DFT results

Calculations on trigonal YScInN<sub>3</sub> [P3m1] with DFT (PBEsol) yield a K<sub>0</sub> of 185 GPa.
With PET-OMAD-S (machine-learned potential), we obtain for hexagonal RbSr<sub>2</sub>AsI<sub>2</sub> [P-6m2] a K<sub>0</sub> of 21 GPa.
Calculations on tetragonal Ca<sub>2</sub>MnFeSi<sub>2</sub> [P-4m2] with SevenNet-0 (machine-learned potential) yield a K<sub>0</sub> of 31 GPa.
In the lab, ZnS (P63mc) shows a bulk modulus of 76 GPa (single crystal). With DFT (PBEsol), we obtain for 2H-ZnS a K<sub>0</sub> of 79 GPa.
Calculations on Li2CdSiS4 [I-4] with DFT (r2SCAN) yield a K<sub>0</sub> of 44 GPa.
With DFT (PBE), we obtain for orthorhombic ordered Hf<sub>0.5</sub>Ti<sub>0.5</sub>Si<sub>0.5</sub>Ge<sub>0.5</sub> [Pmma] a K<sub>0</sub> of 116 GPa.
With DFT (PBEsol), we obtain for monoclinic ordered Sc<sub>0.75</sub>In<sub>0.25</sub>N [C2/m] a K<sub>0</sub> of 203 GPa.
Calculations on trigonal ordered Sn<sub>0.2</sub>Si<sub>0.8</sub>C [P3m1] with DFT (PBE) yield a K<sub>0</sub> of 188 GPa.
In the lab, VB2 (P6/mmm) shows a bulk modulus of 286 GPa. With PET-OMat-S (machine-learned potential), we obtain for AlB2-type VB<sub>2</sub> a K<sub>0</sub> of 275 GPa.
Calculations on orthorhombic ordered Mg<sub>0.5</sub>Zn<sub>0.5</sub>F<sub>2</sub> [Cmmm] with SevenNet-l3i5 (machine-learned potential) yield a K<sub>0</sub> of 94 GPa.
Calculations on TiNbRu2 [P4/mmm] with MACE-MPA-0 (machine-learned potential) yield a K<sub>0</sub> of 221 GPa.
With PET-OMat-S (machine-learned potential), we obtain for monoclinic ordered IrSi<sub>0.25</sub>Ge<sub>0.75</sub> [Pm] a K<sub>0</sub> of 182 GPa.